{"formula": "Mn2 O4 Zn1", "sg": "Imma", "case": "-0.5% (001) biaxial strain", "xc": "PBE", "magnetic moment [μB per atom]": 0.29}
{"formula": "Mo2 S3 Se3 Ti1", "case": "2D form", "xc": "PBE", "density of states within about 0.2 eV of the Fermi level [states/eV per atom]": 0.433}
{"formula": "AuCuSn2", "sg": "P-3m1", "case": "+3% uniaxial strain along [1-100], other dimensions held", "xc": "PET-MAD-S 1.6 (machine-learned potential)", "energy relative to the unstrained cell [meV/atom]": 5.915, "uniaxial stress, positive in tension [GPa]": 2.997}
{"formula": "Al2 O6 Sr1 Ti1", "sg": "P4/mmm", "xc": "PBE", "theoretical smallest direct gap [eV]": 0.819}
{"formula": "Al1 C1 Nb1 W1", "sg": "P-3m1", "xc": "PET-OMat-S (machine-learned potential)", "formation energy [eV per atom]": -0.27}
{"formula": "Ni1 P4 Pb3", "sg": "I-42m", "case": "at 4 gigapascals", "xc": "MACE-MPA-0 (machine-learned potential)", "volume [Å³ per atom]": 24.6}
{"formula": "Ge4 Se2 Sn1 Te3", "sg": "Cm", "xc": "PBEsol", "remark": "doubtful: the gap is so narrow that the bands may be crossed or inverted", "theoretical smallest direct gap [eV]": 0.090}
{"formula": "La1 Na1 O6 Sn2", "sg": "P4/mmm", "xc": "PBEsol", "elastic constant C33 [GPa]": 295.3, "elastic constant C44 [GPa]": 63.25, "Poisson's ratio (Hill average)": 0.286, "longitudinal speed of sound in a polycrystal [km/s]": 6.531, "transverse speed of sound in a polycrystal [km/s]": 3.575, "elastic Debye temperature [K]": 502.3}
{"formula": "Hf1 Ni1 Ru2 Si4", "sg": "Pm", "xc": "LAK", "remark": "doubtful: it includes the strain energy of another functional's geometry", "formation energy [eV per atom]": -0.37}
{"formula": "ordered FeS0.25Te0.75", "sg": "Pmm2", "case": "+1% (100) biaxial strain", "xc": "optB88-vdW", "remark": "doubtful", "magnetic moment [μB per atom]": 0.58}
{"formula": "Al2 Nb1 O8 Sb1", "sg": "Cm", "xc": "PBEsol", "lowest optical phonon at the zone centre (negative if imaginary) [cm⁻¹]": 114.6, "mean electronic relative permittivity": 3.990, "long-wavelength refractive index (mean over directions)": 1.997}
{"formula": "Al2 In1 N6 Sc3", "sg": "C2", "case": "uniaxial strain ε = -3% along [001]", "xc": "PBEsol", "volume [Å³ per atom]": 10.3}
{"formula": "Au2 In1", "sg": "P63/mmc", "case": "at 5 gigapascals", "xc": "r²SCAN", "theoretical band gap [eV]": 0.00}
{"formula": "CaCu5-type LaNi5", "sg": "P6/mmm", "case": "+0.5% (0001) biaxial strain", "xc": "LDA", "density of states within about 0.2 eV of the Fermi level [states/eV per atom]": 1.019, "spin polarisation near the Fermi level [%]": -21.82, "largest spin moment on one atom [μB]": 0.277, "energy relative to the unstrained cell [meV/atom]": 0.688, "mean in-plane stress, positive in tension [GPa]": 1.398}
{"formula": "In2Ga3Al3N8", "sg": "Pm", "xc": "PBE0@PBE", "theoretical smallest direct gap [eV]": 3.323}
{"formula": "SnGe", "sg": "R3m", "xc": "MACE-MPA-0 (machine-learned potential)", "formation energy [eV per atom]": 0.08}
{"formula": "Al1 B1 N2", "sg": "P-4m2", "xc": "SevenNet-0 (machine-learned potential)", "energy relative to the C2 structure [meV/atom]": 105.0}
{"formula": "Ga2 Se1 Te3 Tl2", "sg": "Fmm2", "case": "at 4.5 gigapascals", "xc": "r²SCAN", "remark": "doubtful: the gap is so narrow that the bands may be crossed or inverted", "theoretical band gap [eV]": 0.13}
{"formula": "Ag1 Fe1 O2", "sg": "R-3m", "expt.": "volume = 12.39 Å³/atom (diffraction)", "xc": "PET-OMat-S (machine-learned potential)", "volume [Å³ per atom]": 11.8}
{"formula": "O7 Tl4 V2", "sg": "P-3m1", "case": "uniaxial strain ε = +1% along [1-100]", "xc": "PBE", "mean transverse strain [%]": -0.370}
{"formula": "ordered Hf0.5Zr0.5Se2", "case": "2D form, +2% in-plane biaxial strain", "xc": "PBE", "electron affinity [eV]": 5.04}
{"formula": "Ru3 Si3 V1 Zr2", "sg": "Amm2", "case": "+2% (001) biaxial strain", "xc": "PBEsol", "volume [Å³ per atom]": 15.2}
{"formula": "Fe1 Mo1 Ti2", "sg": "P2/m", "case": "uniaxial strain ε = +2% along [001]", "xc": "MACE-MPA-0 (machine-learned potential)", "energy relative to the unstrained cell [meV/atom]": 2.326, "uniaxial stress, positive in tension [GPa]": 2.437}
{"formula": "YMn6Sn6", "sg": "P6/mmm", "case": "+1.2% uniaxial strain along [0001]", "xc": "WC", "magnetic moment [μB per atom]": 1.01}
{"formula": "Ba2 O6 Sn1 Zr1", "sg": "P4/mmm", "case": "uniaxial strain ε = +0.5% along [100]", "xc": "r²SCAN", "energy relative to the unstrained cell [meV/atom]": 0.236, "uniaxial stress, positive in tension [GPa]": 1.299}
{"formula": "S1 Se1 W1", "sg": "P-6m2", "case": "+0.8% (0001) biaxial strain", "expt.": "S1 Se1 W1 (alloy, P63/mmc): optical gap = 1.77 eV (1 layer, micro-photoluminescence peak)", "xc": "PBE+D3(BJ)", "remark": "doubtful: the gap is so narrow that the bands may be crossed or inverted", "theoretical smallest direct gap [eV]": 0.252}
{"formula": "Cu1 Ga1 S2", "sg": "P4/mmm", "case": "uniaxial strain ε = +3% along [001]", "xc": "PBEsol", "density of states within about 0.2 eV of the Fermi level [states/eV per atom]": 0.385, "mean Fermi velocity [10⁵ m/s]": 6.835, "energy relative to the unstrained cell [meV/atom]": 6.715, "uniaxial stress, positive in tension [GPa]": 4.359}
{"formula": "ordered SnS1.75Te0.25", "sg": "R3m", "xc": "PBEsol", "volume [Å³ per atom]": 24.3}
{"formula": "As1 Ga1 S2 Te1", "sg": "Imm2", "xc": "LDA", "remark": "doubtful: it includes the strain energy of another functional's geometry", "formation energy [eV per atom]": -0.21}
{"formula": "ordered Sn0.5Ge0.5Se2", "case": "2D form", "xc": "PBE", "remark": "doubtful: it includes the strain energy of another functional's geometry", "formation energy [eV per atom]": -0.20}
{"formula": "Al5 Nb1", "sg": "P6322", "case": "uniaxial strain ε = -1.6% along [0001]", "xc": "AM05", "volume [Å³ per atom]": 15.9}
{"formula": "Ag1 Ga1 Se1 Te1", "sg": "P4mm", "case": "at the lattice parameters of NaGaSeTe", "xc": "LDA", "density of states within about 0.2 eV of the Fermi level [states/eV per atom]": 0.590, "mean Fermi velocity [10⁵ m/s]": 5.273}